Computed values

Task: estimate the PBE result for neodymium iridium boride (NdIr2B2) (No. 70).
Answer: bulk modulus 192 GPa

Task: estimate the r2SCAN+rVV10 result for 4H-Ge (P63/mmc).
Answer: bulk modulus 74 GPa
Measurements on Ge (diamond cubic, Fd-3m) find a bulk modulus of 77 GPa.